Calculated properties

| Compound | Symmetry | System | Theory | Remark | Result | experiment |
|---|---|---|---|---|---|---|
| (NH₄)₃CsGe₄Br₁₂ | R3 | - | DD-r2SCANH with spin-orbit coupling | - | excess of the smallest direct bandgap over the fundamental bandgap at the DD-r2SCANH level 0.00 eV | - |
| Ba4SrFeSb2O12 | I4/mmm | - | r2SCAN+U | - | shear modulus μ 73 GPa; E-modulus 183 GPa | - |
| LiCuFeSnS₄ | I4̄ | - | r2SCAN+U | - | calculated density 3.74 g cm⁻³ | - |
| Cu3VTeS3 | R3m | temperature: 300, grain: 50 | Boltzmann equation in PET-MAD, on a structure that the potential relaxed and DFT didn't | - | average lattice thermal conductivity at room temperature for a grain size of 50 nm (BTE, machine-learning potential) 2.27 W m⁻¹ K⁻¹ | - |
| NaWN₂ | P6₃/mmc | - | r2SCAN | - | difference in reflectivity between polarization directions at a wavelength of 633 nm 12 points | - |
| ordered Hf₀.₅Zr₀.₅Al₃ | I4/mmm | (118) facet | r2SCAN | - | work function 4.2 eV | - |
| LiTaIrGa | F4̄3m | - | r2SCAN+rVV10 | - | magnetic moment 0.0 μB/atom | - |
| CeCmO₄ | R3̄m | - | r2SCAN | - | average volume per atom 13 A^3/atom | - |
| SiC (carborundum) | P3̄m1 | - | r2SCAN | - | average volume per atom 11 A^3/atom | SiC (27-layer polytype, R3m): volume 10.34 Å³/atom (diffraction) |
| Mn₃Ta₂O₈ | I4₁/a | (100) facet | r2SCAN+U | perhaps lowered by a distortion | γ_surf 0.9 J/m² | - |
| Lu₂GeI₂ | R3̄m | temperature: 300 | derived from AMSET without the carriers' screening of phonons (r2SCAN's bands fitted to HSE06's, with spin-orbit coupling), and from the phonons' Boltzmann equation (r2SCAN+D4) | - | ZT_max (n-type, T = 900 K, κ_ph scaled from 300 K) 1.20 | - |
| NdB₃O₆ (neodymium metaborate) | C2/c | - | PBEsol | - | bulk modulus 133 GPa | - |
| HgZn₃BeSe₅ | P1 | carriers: electrons | PBEsol, with HSE06's band energies | - | μ_e (best axis, full e–ph matrix elements) 610 cm²/Vs; electron weighted mobility μ_w (mobility × DOS mass^(3/2)) 34 cm²/Vs; electron transport lifetime τ_tr 53 fs; thermopower magnitude at an electron density of 10¹⁸ cm⁻³ from the same model 230 uV/K; relative contribution of acoustic phonons to the resistivity for conduction electrons, to the nearest 5 per cent 0.00 %; conduction-band density-of-states mass from the HSE06 band structure 0.15 m_e | - |
| PdO2 | Fd-3m | - | r2SCAN | - | average volume per atom 13 A^3/atom | - |
| ScTaIr₂BiSb | I4̄ | - | r2SCAN | - | bulk modulus 156 GPa | - |
| NbOI₂ (niobium oxydiiodide) | C2 | - | r2SCAN+D4 | - | calculated density 5.44 g cm⁻³; ΔE vs. competing phases -38 meV atom⁻¹ | - |
| LiScSn₃O₈ | P6₃mc | - | HSE06 | - | E_form -2.1 eV per atom | - |
| Bi₂MnTiO₆ | Pm | (101) facet | r2SCAN+U | - | γ_surf 0.7 J/m² | - |
| TaNb₆Al | Pmm2 | - | r2SCAN | - | E_form -0.1 eV per atom | - |
| Sn₃Te₂Se | P3m1 | (011̄2) facet | r2SCAN+rVV10 | may be polar | γ_surf 0.4 J/m² | - |
| Ag₃TaSe₂S₂ | Pmn2₁ | (110) facet | r2SCAN+rVV10 | - | γ_surf 0.2 J/m² | - |
| AgSn2SbTe2Se2 | Cmmm | (100) surface | r2SCAN+rVV10 | - | work function 4.4 eV | - |
| ordered BaMg₁.₅Cd₀.₅As₂ | C222 | - | HSE06+D3 | - | magnetic moment 0.0 μB/atom | - |
| ordered Cs₀.₅Li₀.₅VSi₂O₆ | C2/m | temperature: 300 | Boltzmann equation in r2SCAN+U | - | mode-averaged phonon linewidth normalized by frequency at room temperature in r2SCAN with a Hubbard U correction 1.3 %; relative contribution of phonon coherences to the lattice thermal conductivity at room temperature (BTE, r2SCAN+U) 5.62 % | - |